According to r2SCAN meta-GGA, SnWO5 (No. 26) (+2% [001] uniaxial strain) has an electron effective mass of 1.48 m_e.
According to DFT (PBEsol), cubic indium(III) nitride has an energy relative to the wurtzite structure of 10.42 meV/atom.
According to GFN1-xTB (tight binding), W2SSe3 (No. 164) has a volume of 18.4 Å³/atom.
At the DFT (PBEsol) level, Sr2HfFeO6 (No. 225) shows a bulk modulus of 188 GPa.
According to vdW-DF-cx, NbSi3C2Ge2 (No. 156) has a volume of 14.7 Å³/atom.
According to DFT (PBEsol), elemental selenium (Se) (No. 12) (external pressure of 3 GPa) has a volume of 21.0 Å³/atom. Experiment gives Se (P21/c) at ambient pressure a volume of 30.28 Å³/atom (diffraction).
According to HSE06@PBE, Cs2Au2Br5Cl (Fmm2) (-1.5% biaxial strain in the (001) plane) has a computed smallest direct gap of 1.122 eV.
According to PET-OMAD-S (machine-learned potential), Cd2SSe (P-4m2) (P-4m2 order with 33% unlike pairs) has an energy relative to the I212121 order of 0.386 meV/atom.
According to PBE+D3(BJ), diindium selenide (In2Se) (No. 139) has a volume of 31.6 Å³/atom.
According to DFT (PBE), MgZnO2 (No. 156) (-1% (10-10) biaxial strain) has a volume of 12.2 Å³/atom.
According to RPBE, RuCuAl (No. 216) ((111) plane strained biaxially by +3%, remaining dimensions unchanged) has an energy relative to the unstrained cell of 19.72 meV/atom.
According to DFT (PBE), RuNbO4 (No. 65) has a volume of 11.5 Å³/atom.